Simulation summary

At the DFT-HSE06 level, tetragonal BaLa2ZnTe5 (I4/mcm) shows a calculated band gap E_g of 0.8 eV.

According to DFT-HSE06, orthorhombic TlGa3O6 (Pna21) has a calculated band gap E_g of 2.7 eV.

According to DFT-HSE06, triclinic SnMoO4F2 (P-1) has a calculated band gap E_g of 4.9 eV.

According to r²SCAN+rVV10, tetragonal KCuIn2Se4 (I-42m) has a calculated band gap E_g of 0.1 eV.

According to DFT-HSE06, hexagonal InRe3N6 (P63/mcm) has a calculated band gap E_g of 0.5 eV.

According to DFT-HSE06, monoclinic Y12RuTa3O28 (P2) has a calculated band gap E_g of 2.8 eV.

According to DFT-HSE06, monoclinic Rb2HgH4 (P21/m) has a calculated band gap E_g of 4.2 eV.

According to DFT-r2SCAN, tetragonal LaRuSi3 (I4mm) has a calculated band gap E_g of 0.0 eV. Experiment gives LaRuSi3 (I4mm) a band gap of 0 eV (a metal, no gap).